Simulation summary

cubic copper (Cu) [Fm-3m] / DFT (PBE) / volume: 12.1 Å³ per atom; vs experimental value: volume 11.81 Å³/atom (diffraction)
CdZrH6 [R-3m] / DFT (PBEsol) / volume: 7.5 Å³ per atom
rhombohedral Al4Co3Ni [R3] / DFT (PBEsol) (remark: doubtful: it includes the strain energy of another functional's geometry) / formation energy: -0.47 eV per atom
rhombohedral CuMn2Ni [R3m], shear strain of +2.4% between the [0001] and [11-20] directions / MACE-MPA-0 (machine-learned potential) / energy relative to the unstrained cell: 1.203 meV/atom / shear stress: 1.425 GPa
monoclinic SeTeZn2 [Pm], biaxially strained by -1.5% in the (001) plane / DFT (PBE) / electron effective mass: 0.10 electron masses
pyrite-type platinum diantimonide [Pa-3] / r2SCAN meta-GGA / density of states within about 0.4 eV of the Fermi level: 0.138 states/eV per atom / shear modulus (Hill average): 69.71 GPa / Young's modulus (Hill average): 174.8 GPa / elastic constant C11: 244.1 GPa / elastic constant C12: 55.77 GPa / elastic constant C44: 56.90 GPa; vs experimental value: C11 260 GPa (pyrite, single crystal, 298 K, ultrasonic pulse-echo), C12 68 GPa (pyrite, single crystal, 298 K, ultrasonic pulse-echo), C44 59 GPa (pyrite, single crystal, 298 K, ultrasonic pulse-echo)
pyrite-type HInO2, initial structure: P213 / SevenNet-l3i5 (machine-learned potential) / volume: 9.8 Å³ per atom; vs experimental value: HInO2 (Pmn21): volume 9.80 Å³/atom (diffraction)
In2Al2N3P [Pmm2], -1.5% uniaxial strain along [100] / PBE+D4 / density of states within about 0.2 eV of the Fermi level: 0.089 states/eV per atom
cubic CrF6KRb2 [Fm-3m] / HSE06 hybrid DFT / magnetic moment: 0.30 μB per atom
rhombohedral AlInP2 [R3m], ε_[11-20] = +2.4%, uniaxial / r²SCAN+rVV10 / electron effective mass: 0.38 electron masses
tetragonal MgNbO6Ta [P4_2nm] / DFT (PBEsol) (remark: doubtful) / lowest optical phonon at the zone centre (negative if imaginary): -33.70 cm⁻¹
monoclinic MnPTe3 [C2] / rev-vdW-DF2 / volume: 26.2 Å³ per atom
trigonal CNTaZr [P3m1], biaxially strained by -1.5% in the (0001) plane / DFT (PBE) / strain normal to the (0001) plane: 0.807 %
platinum dioxide (PtO2), atomically thin sheet, biaxial in-plane strain ε = -1.6% / MACE-MPA-0+D3(BJ) (machine-learned potential) / energy relative to the unstrained cell: 8.508 meV/atom / mean in-plane stress, positive in tension: -3.074 N/m
trigonal C4Hf3Nb3 [P3m1], at 5 gigapascals / optB88-vdW / density of states within about 0.2 eV of the Fermi level: 0.503 states/eV per atom
orthorhombic zinc germanium nitride, +4.5% biaxial strain in (001), no Poisson relaxation / HSE06@PBE / theoretical band gap: 2.50 eV; vs experimental value: unstrained ZnGeN2 (beta-NaFeO2-type orthorhombic, Pna21): band gap 3.4 eV (powder, UV-vis diffuse reflectance)